First-principles data

With MS2, we obtain for CsCl-type InPd a lattice constant a of 3.248 Å. In the lab, InPd (Pm-3m) shows a = 3.249 Å (B2).

Calculations on Cs2Ge3Se8Zn (No. 19) with PBE+D3 yield a lattice constant a of 7.585 Å, a b-axis length of 12.431 Å and a unit-cell parameter c of 17.662 Å. Measurements on it find a = 7.576, b = 12.619, c = 17.654 Å (293 K, diffraction, on the paper's own axes).

With r2SCAN+D4, we obtain for bismuthinite (Bi2S3) (No. 62) a lattice constant a of 11.425 Å, a b-axis length of 3.989 Å and a unit-cell parameter c of 11.100 Å. In the lab, Bi2S3 (Pnma) shows a = 11.269, b = 3.972, c = 11.129 Å (diffraction, on the paper's own axes).

Calculations on zirconium chloride (ZrCl3) (No. 193) with r2SCAN-L yield a lattice constant a of 6.506 Å and a unit-cell parameter c of 6.023 Å. Experiment gives it a = 6.38 Å (β-TiCl3 type, X-ray diffraction).

With LDA, we obtain for K2EuGeSe5 (P21/c) a lattice constant a of 11.559 Å, a b-axis length of 9.681 Å, a unit-cell parameter c of 8.549 Å and an interaxial angle β of 89.45 °.

Calculations on tetragonal CsAuI3 perovskite (I4/mmm) with r2SCAN+D3 yield a lattice constant a of 8.257 Å and a unit-cell parameter c of 12.074 Å. In the lab, it shows a = 8.285, c = 12.085 Å (tetragonal distorted perovskite, single crystal, 298 K, single-crystal X-ray diffraction).

With rev-vdW-DF2, we obtain for B2 AlNi (No. 221) a lattice constant a of 2.879 Å. Experimentally, it has a = 2.882 Å (B2).

With PBEsol, we obtain for cerussite (PbCO3) (Pnma) a lattice constant a of 6.086 Å, a b-axis length of 5.159 Å and a unit-cell parameter c of 8.487 Å. Measurements on PbCO3 (Pnma) find a = 5.182, b = 8.495, c = 6.144 Å (aragonite type, single crystal, 300 K, Pmcn setting, single-crystal XRD, on the paper's own axes).